Computed values

Q: What does the Hubbard-I limit (on PBEsol, with multiplets scaled to measurement) give for Yb3O4Cl [P4/mmm]?
A: The charge transfer energy ΔCT from the occupied bands to the 4f shell is 3.8 eV and the valency of the lanthanide ion within Hubbard-I is 3.

Q: What does the Hubbard-I limit (on PBEsol, with multiplets scaled to measurement) give for Ba2EuSbO6 [I4/m]?
A: The charge transfer energy ΔCT from the occupied bands to the 4f shell is 3.3 eV and the valency of the lanthanide ion within Hubbard-I is 3.

Task: estimate the the Hubbard-I limit (on PBEsol, with multiplets scaled to measurement) result for EuSb2O4Br [P4/mmm].
Answer: charge transfer energy ΔCT from the occupied bands to the 4f shell 2.71 eV and valency of the lanthanide ion within Hubbard-I 3

Q: What does the Hubbard-I limit (on PBEsol, with multiplets scaled to measurement) give for LiEuZn3O5 [R3m]?
A: The charge transfer energy ΔCT from the occupied bands to the 4f shell is 3.27 eV and the valency of the lanthanide ion within Hubbard-I is 3.

Task: estimate the the Hubbard-I limit (on PBEsol, with multiplets scaled to measurement) result for RbEuTa2O7 [P4/mmm].
Answer: charge transfer energy ΔCT from the occupied bands to the 4f shell 1.88 eV and valency of the lanthanide ion within Hubbard-I 3

Q: What does the Hubbard-I limit (on PBEsol, with multiplets scaled to measurement) give for Yb2CCl2 [P-3m1]?
A: The charge transfer energy ΔCT from the occupied bands to the 4f shell is 2.0 eV and the valency of the lanthanide ion within Hubbard-I is 3.

Q: What does the Hubbard-I limit (on PBEsol, with multiplets scaled to measurement) give for EuGeSbO6 [P312]?
A: The charge transfer energy ΔCT from the occupied bands to the 4f shell is 3.25 eV and the valency of the lanthanide ion within Hubbard-I is 3.

Q: What does the Hubbard-I limit (on PBEsol, with multiplets scaled to measurement) give for CsEuZnO3 [Cmcm]?
A: The charge transfer energy ΔCT from the occupied bands to the 4f shell is 2.87 eV and the valency of the lanthanide ion within Hubbard-I is 3.

Q: What does the Hubbard-I limit (on PBEsol, with multiplets scaled to measurement) give for LiEuO2 [Pnma]?
A: The charge transfer energy ΔCT from the occupied bands to the 4f shell is 3.4 eV and the valency of the lanthanide ion within Hubbard-I is 3.

Q: What does the Hubbard-I limit (on PBEsol, with multiplets scaled to measurement) give for Eu2CH2 [P-3m1]?
A: The charge transfer energy ΔCT from the occupied bands to the 4f shell is 1.2 eV and the valency of the lanthanide ion within Hubbard-I is 3.

Task: estimate the the Hubbard-I limit (on PBEsol, with multiplets scaled to measurement) result for YbOI [P4/nmm].
Answer: charge transfer energy ΔCT from the occupied bands to the 4f shell 3.2 eV and valency of the lanthanide ion within Hubbard-I 3

Task: estimate the the Hubbard-I limit (on PBEsol, with multiplets scaled to measurement) result for Eu2O2(SO4) [C2/c].
Answer: charge transfer energy ΔCT from the occupied bands to the 4f shell 3.3 eV and valency of the lanthanide ion within Hubbard-I 3

Q: What does the Hubbard-I limit (on PBEsol, with multiplets scaled to measurement) give for EuOI [P4/nmm]?
A: The charge transfer energy ΔCT from the occupied bands to the 4f shell is 2.5 eV and the valency of the lanthanide ion within Hubbard-I is 3.